First-principles data

Calculations on MgZn2Ga2 (I4/mmm) with r²SCAN yield a formation enthalpy of -0.06 eV atom⁻¹.

With r²SCAN, we obtain for monoclinic Ru1 Si1 Sn1 Y2 (C2/m, no. 12) a formation enthalpy of -0.87 eV atom⁻¹.

Calculations on hexagonal Ba5 Br2 O9 Ru2 (P6_3/mmc, no. 194) with r²SCAN yield a formation enthalpy of -2.35 eV atom⁻¹.

With r²SCAN, we obtain for trigonal Co3 Fe2 Ge1 (P-3m1, no. 164) a formation enthalpy of -0.21 eV atom⁻¹.

Calculations on triclinic Co3 F4 O2 (P-1, no. 2) with r2SCAN+U yield a formation enthalpy of -1.82 eV atom⁻¹.

With r²SCAN, we obtain for orthorhombic Cu5 Ga1 Y6 (Cmmm, no. 65) a formation enthalpy of -0.30 eV atom⁻¹.

Calculations on tetragonal Ba1 Cu1 Ga2 Zn1 (I-4m2, no. 119) with r²SCAN yield a formation enthalpy of -0.31 eV atom⁻¹.

Calculations on monoclinic Cd1 Cl8 Pb2 Sn1 (P2/m, no. 10) with r2SCAN+rVV10 yield a formation enthalpy of -1.33 eV atom⁻¹.

Calculations on Zr6CuAu (Pm-3) with r²SCAN yield a formation enthalpy of -0.17 eV atom⁻¹.

Calculations on orthorhombic Bi2 Ca5 Ge1 (Pnma, no. 62) with r2SCAN+rVV10 yield a formation enthalpy of -0.97 eV atom⁻¹.

With r²SCAN, we obtain for tetragonal Cs3 F6 Li2 (I4/mmm, no. 139) a formation enthalpy of -2.67 eV atom⁻¹.

Calculations on orthorhombic Ca3 Ga2 Ir2 (Pbcm, no. 57) with r²SCAN yield a formation enthalpy of -0.65 eV atom⁻¹.

With r²SCAN, we obtain for C14 YOs2 a formation enthalpy of -0.33 eV atom⁻¹. In experiments on it, the formation enthalpy is -74.4 kJ/mol, or -0.257 eV/atom (powder, direct synthesis calorimetry at 1473 K).

With r2SCAN+rVV10, we obtain for Y3BiSb2 (Immm) a formation enthalpy of -1.31 eV atom⁻¹.

Calculations on tetragonal Li2 S4 Sr1 Ti1 (I-42m, no. 121) with r²SCAN yield a formation enthalpy of -1.74 eV atom⁻¹.

Calculations on rhombohedral Fr2 Nb1 O12 Te3 (R-3m, no. 166) with r²SCAN yield a formation enthalpy of -1.65 eV atom⁻¹.

Calculations on tetragonal Al1 N1 Ni1 O1 (P4/nmm, no. 129) with r²SCAN yield a formation enthalpy of -1.32 eV atom⁻¹.

Calculations on CaRu2Ga2C (P4/mmm) with r²SCAN yield a formation enthalpy of -0.38 eV atom⁻¹.

Calculations on Ag6Zn6In (Immm) with r²SCAN yield a formation enthalpy of -0.03 eV atom⁻¹.

Calculations on orthorhombic Hf2 In3 Mg3 (Pmmm, no. 47) with r²SCAN yield a formation enthalpy of -0.19 eV atom⁻¹.

With r²SCAN, we obtain for tetragonal Al1 Au4 Li3 (I4/mmm, no. 139) a formation enthalpy of -0.55 eV atom⁻¹.

Calculations on tetragonal Au4 Ba2 Ge3 Mg1 (P-4m2, no. 115) with r²SCAN yield a formation enthalpy of -0.58 eV atom⁻¹.

With r²SCAN, we obtain for LaZnGeO (P4/nmm) a formation enthalpy of -1.75 eV atom⁻¹.

Calculations on HoCu4Cd (F-43m) with r²SCAN yield a formation enthalpy of -0.27 eV atom⁻¹.